{"formula": "B2 MnPd", "sg": "Pm3̄m", "xc": "r²SCAN", "remark": "not the ground state", "atomic volume [Å^3/atom]": 15.0, "measured": "volume = 15.63 Å³/atom (diffraction)"}
{"formula": "hexagonal GaP", "case": "-1% uniaxial strain along [11-20]", "xc": "GFN1-xTB (tight binding)", "strain energy [meV atom⁻¹]": 0.748, "σ_uniaxial (tensile > 0) [GPa]": -1.078}
{"formula": "C₂SiTi", "sg": "P3m1", "case": "-3% uniaxial strain along [0001], other dimensions held", "xc": "GGA-PBE", "lowest optical phonon frequency at Γ (imaginary shown as negative) [cm⁻¹]": 102.8, "mean electronic dielectric constant ε∞": 12.53, "directionally averaged long-wavelength refractive index": 3.539}
{"formula": "AlN", "sg": "F-43m", "xc": "GGA-PBEsol", "arithmetic mean of the Voigt and Reuss shear moduli [GPa]": 117.3, "Hill Young's modulus EH [GPa]": 294.0, "elastic stiffness coefficient c11 [GPa]": 282.6, "elastic stiffness coefficient c12 [GPa]": 157.2, "elastic stiffness coefficient c44 [GPa]": 178.1, "measured": "AlN (P63mc): shear modulus = 130 GPa (polycrystal, ultrasonic); AlN (phase not stated): Young's modulus = 320 GPa (ceramic, density 3.0 g/cm3)"}